Computed values

| compound | symmetry | system | theory | result | experiment |
|---|---|---|---|---|---|
| cubic tantalum(III) nitride | - | at 5 GPa | HSE | volume per atom 10.4 Å^3/atom | TaN (P6/mmm) at ambient pressure: volume = 11.28 Å³/atom (diffraction) |
| monoclinic MgZnSnO4 | Cm, no. 8 | - | r²SCAN | onset energy of strong light absorption (abs. coeff. 10/μm) 4.156 eV; reflectivity R(λ = 589 nm) 9.803 %; n(589 nm) 1.912; extinction coefficient at 589 nm 0.000; extinction coefficient at 193 nm 0.475 | - |
| orthorhombic RbHg2AlTe4 | I222, no. 23 | - | GW (G0W0 from PBEsol) | calculated band gap E_g 2.00 eV | - |
| LiNbO2 | P63/mmc | -3.6% uniaxial strain along [11-20], other dimensions held | HSE | average distance from each atom to its closest neighbor 2.068 angstrom; smallest first-neighbour distance of oxygen 2.059 angstrom; longest O bond length in the first coordination shell 2.126 angstrom | - |
| tetragonal Sr2Co4CuSb3 | P-4m2, no. 115 | - | SevenNet-l3i5 (machine-learned potential) | E_f -0.24 eV per atom | - |
| cubic Ti2Ir6B | Fm-3m, no. 225 | - | PBEsol+DMFT | maximum long-time d-shell magnetic moment in the paramagnetic phase 0.000 μB; largest instantaneous d-shell magnetic moment 1.555 μB; quasiparticle mass enhancement 1.021 | - |
| monoclinic Ru2As3P | Pm, no. 6 | -1.2% biaxial strain in the (001) plane | GGA-PBEsol | volume per atom 15.7 Å^3/atom | - |
| CuAl2-type dichromium boride | - | +1% biaxial strain in the (001) plane | HSE | calculated band gap E_g 0.00 eV | unstrained Cr2B (tetragonal, I4/mcm): band gap = 0 eV (metallic, no gap) |